Calculated properties

When SrCuF4 (strontium copper fluoride) [I4/mcm, tetragonal] is calculated with r²SCAN+rVV10, the volume is 13.9 Å³/atom. Experiment gives it a volume of 14.16 Å³/atom (diffraction).
When ClHMgO [P63mc, hexagonal] is calculated with r²SCAN+D3, the volume is 12.5 Å³/atom.
When Na2Mn2O5 [P-1] is calculated with r²SCAN+U, the volume is 10.6 Å³/atom.
We ran r2SCAN on Ba2CrP2 (barium chromium phosphide) [Ibam, orthorhombic] and found that its volume is 28.7 Å³/atom.
We ran r²SCANh on TlBrO3 [R3m] and found that its volume is 17.8 Å³/atom.
When TaRuB (tantalum ruthenium boride) [Pmma, orthorhombic] is calculated with r2SCAN, the volume is 12.1 Å³/atom.
When RuTa2S2 [I4/mmm] is calculated with PBE, the volume is 15.3 Å³/atom.
We ran r²SCAN+rVV10 on PdSe2 [C2/m] and found that its volume is 22.8 Å³/atom. Experiment gives PdSe2 (Pbca) a volume of 21.20 Å³/atom (diffraction).
When Na5InSe4 (sodium indium selenide) [C2/c, monoclinic] is calculated with r2SCAN, the volume is 28.2 Å³/atom.
When F2FeORb [Ima2, orthorhombic] is calculated with r²SCAN+U, the volume is 14.0 Å³/atom.
When Pb2AlBr7 (lead aluminum bromide) [P1, triclinic] is calculated with r²SCAN+rVV10, the volume is 35.6 Å³/atom.
When AuIK2O [Imma, orthorhombic] is calculated with PBE, the volume is 27.9 Å³/atom.
We ran r²SCAN+rVV10 on Co2RhSe4 (cobalt rhodium selenide) [Imma, orthorhombic] and found that its volume is 18.5 Å³/atom.
We ran r²SCAN+D3 on HgIF [P4/nmm] and found that its volume is 22.9 Å³/atom.
We ran r2SCAN on C7Ca3Li5N5 [Cm, monoclinic] and found that its volume is 12.2 Å³/atom.
We ran optB86b-vdW on PbSb [Fm-3m] and found that its volume is 31.6 Å³/atom.
When ClHLu [R-3m, rhombohedral] is calculated with vdW-DF3-opt2, the volume is 16.8 Å³/atom.
We ran r²SCAN+rVV10 on B6K2PSi [R-3m, rhombohedral] and found that its volume is 14.2 Å³/atom.
We ran r2SCAN on Ca3IrO6 [P21/c] and found that its volume is 12.8 Å³/atom.
When Th2ScH6 (thorium scandium hydride) [I4/mmm, tetragonal] is calculated with r²SCAN+rVV10, the volume is 12.0 Å³/atom.
We ran r²SCAN+rVV10 on Cl5H4K [P4/nbm, tetragonal] and found that its volume is 23.3 Å³/atom.
When CoGeLi2O4 [Pmn21, orthorhombic] is calculated with r²SCAN+U, the volume is 10.8 Å³/atom.
We ran r2SCAN on Y2SnS4 [Fd-3m] and found that its volume is 27.5 Å³/atom.
We ran r²SCAN+rVV10 on C16Cl6PdRb4 [Cm, monoclinic] and found that its volume is 18.4 Å³/atom.
When Mn3RuN [P-4m2] is calculated with PBE, the volume is 11.3 Å³/atom.
We ran r2SCAN on RbMo3S3 (rubidium molybdenum sulfide) [P63/m, hexagonal] and found that its volume is 22.6 Å³/atom.
We ran r2SCAN on B2EuH2O3 [P31m, trigonal] and found that its volume is 8.9 Å³/atom.
We ran r2SCAN on Cs2BeHfO4 (cesium beryllium hafnium oxide) [I-4, tetragonal] and found that its volume is 17.9 Å³/atom.
We ran r2SCAN on PtSSb [P213, cubic] and found that its volume is 20.3 Å³/atom.
We ran PBE on SrCa2Br6 (strontium calcium bromide) [P-31m, trigonal] and found that its volume is 39.9 Å³/atom.
We ran r2SCAN on K4CuO4 (potassium copper oxide) [P-1, triclinic] and found that its volume is 17.7 Å³/atom.
We ran r²SCAN+rVV10 on ClI2Zr [Pmm2, orthorhombic] and found that its volume is 35.4 Å³/atom.